Ta5Fe (#123) (under biaxial strain of +2.4% in the (100) plane, other dimensions fixed) was studied in PBEsol, where its net spin moment equals 0.08 Bohr magnetons per atom.

B19 MoRh (+1.5% shear, axes [100] and [001]) was studied in r²SCAN, where its mean density of states in a window of roughly ±0.2 eV centred on EF equals 0.744 states/eV per atom, its average Fermi velocity equals 5.206 10⁵ m/s, its E(ε) − E(0) equals 0.836 meV per atom and its τ_shear equals 1.443 GPa.

Cr3Cu2 (#139) (P = 4 GPa) was studied in AM05 (remark: doubtful), where its mean density of states in a window of roughly ±0.2 eV centred on EF equals 0.747 states/eV per atom, its spin polarisation near the Fermi level equals 41.65 % and its largest on-site spin moment equals 2.282 μB.

SC16 GaAs (Pa-3) (+1.5% biaxial strain in the (111) plane) was studied in r²SCAN, where its E(ε) − E(0) equals 4.311 meV per atom and its average in-plane stress (tensile positive) equals 2.155 GPa.

Within HSE06, Al3N2P (#119) is found to have an elastic stiffness constant C33 of 180.2 GPa, an elastic stiffness constant C44 of 107.9 GPa, a polycrystalline Poisson's ratio ν (Hill average) of 0.275, a theoretical Vickers hardness (Hv, empirical model) of 12.35 GPa, a polycrystalline longitudinal sound velocity of 9.445 km/s and a polycrystalline shear wave velocity of 5.265 km/s.

Within r²SCAN, Ga2SiSe (#122) (ε_biax = +1% in the (100) plane) is found to have a volume of 23.4 Å^3/atom.

Sr3ZnMg3Si2 (#189) was studied in MACE-MPA-0 (machine-learned potential), where its bulk modulus equals 41 GPa.

mercuric molybdate (HgMoO4) (#15) (+1.6% axial strain in the [100] direction) was studied in r2SCAN0, where its calculated energy gap equals 4.47 eV.

Within AM05, HgZn4Se4Te (#44) is found to have a me* of 0.05 m_0.

Within vdW-DF-cx, Au5Ge (P-1) is found to have a mean density of states in a window of roughly ±0.4 eV centred on EF of 0.334 states/eV per atom.

Li6AgAuO2 (P-6m2) was studied in WC, where its calculated min. direct gap equals 0.852 eV.

Within r²SCAN, dicalcium germanate (Ca2GeO4) (#40) is found to have a wavenumber of the lowest-lying optical phonon at the Brillouin zone centre (negative if imaginary) of 55.26 cm⁻¹, a mean electronic dielectric constant ε∞ of 3.275 and a long-wavelength refractive index n∞ averaged over polarisation directions of 1.810.

Within HSEsol, ZnGeSe3 (R-3) is found to have a calculated energy gap of 0.51 eV.

Within r²SCAN, Y2Au2Ga (#65) is found to have a mean density of states in a window of roughly ±0.2 eV centred on EF of 0.522 states/eV per atom.

elemental nitrogen (N) (#2) (P = 2 GPa) was studied in PET-MAD-S 1.6+D3(BJ) (machine-learned potential) (remark: doubtful: it relaxed to a cell whose proportions differ from the given one's by over 8%; without LO-TO splitting), where its highest phonon wavenumber at q = 0 (without LO–TO splitting) equals 2432 cm⁻¹. Experiment gives N2 (Pa-3) at ambient pressure a highest zone-centre phonon of 2328 cm⁻¹ (Raman).

Within PET-OMAD-S (machine-learned potential), VTaNbIr (#216) is found to have a formation energy per atom of -0.34 eV per atom.

WRe2S5Te (#156) (same cell size and shape as WTa2S5Te) was studied in r2SCAN+D3(BJ), where its average nearest-neighbour interatomic distance equals 2.442 angstrom and its average distance from the Re site to its first coordination shell equals 2.382 angstrom.

LuMo5 (#123) (-1% axial strain in the [100] direction) was studied in PBEsol, where its wavenumber of the lowest-lying optical phonon at the Brillouin zone centre (negative if imaginary) equals 73.81 cm⁻¹.

Within LDA, CoB (P-6m2) is found to have a wavenumber of the lowest-lying optical phonon at the Brillouin zone centre (negative if imaginary) of 580.2 cm⁻¹.

Within PBEsol, Hf3Ge (#221) is found to have a dimensionless electron–phonon coupling λel-ph of 0.689 and an electronic mean free path ℓ at 300 K of 3.551 nm.

Within r²SCAN, TiTaInC (#187) is found to have a volume of 15.1 Å^3/atom.

TiAl2Si (#119) (same cell size and shape as ZrAl2Si) was studied in PBEsol+SOC, where its mean density of states in a window of roughly ±0.2 eV centred on EF equals 0.308 states/eV per atom and its average Fermi velocity equals 2.864 10⁵ m/s.

Within PBEsol, zinc telluride (ZnTe) (#136) is found to have a mean electronic dielectric constant ε∞ of 8.344 and a long-wavelength refractive index n∞ averaged over polarisation directions of 2.889. Experimentally, ZnTe (F-43m) has an electronic permittivity of 7.3 (optical dielectric constant) and a refractive index of 3.1 (300 K, near the band gap, on its long-wavelength side).

Within HSEsol, ordered Hf0.5Zr0.5O2 (#59) (+1.5% shear, axes [010] and [100]) is found to have a calculated energy gap of 5.79 eV.

NaRhSe2 (#166) was studied in PBEsol (remark: doubtful), where its ε(0) equals 18.8.

KLiAl2Si2 (#99) was studied in PBEsol, where its formation energy per atom equals -0.10 eV per atom.

CsMg4PAs2 (P4/mmm) was studied in evGW0@r2SCAN, where its calculated energy gap equals 2.15 eV.

Cd2Sn2AsSb3 (#5) (+3% axial strain in the [100] direction) was studied in B3LYP+SOC (remark: doubtful: the k-mesh, or the interpolation on it, may be too coarse), where its calculated energy gap equals 0.42 eV.

MgZn4Se3Te2 (#160) (ε_biax = -1% in the (0001) plane) was studied in PBEsol (remark: without LO-TO splitting), where its highest phonon wavenumber at q = 0 (without LO–TO splitting) equals 316 cm⁻¹.

Within GFN1-xTB (tight binding), AlB3P2As2 (P3m1) (remark: without LO-TO splitting) is found to have a highest phonon wavenumber at q = 0 (without LO–TO splitting) of 724 cm⁻¹.

Within PBEsol, HfSc2Au (P4/mmm) is found to have a bulk modulus of 93 GPa.

Within SevenNet-l3i5 (machine-learned potential), PtCuAl2 (#119) (remark: without LO-TO splitting) is found to have a highest phonon wavenumber at q = 0 (without LO–TO splitting) of 317 cm⁻¹.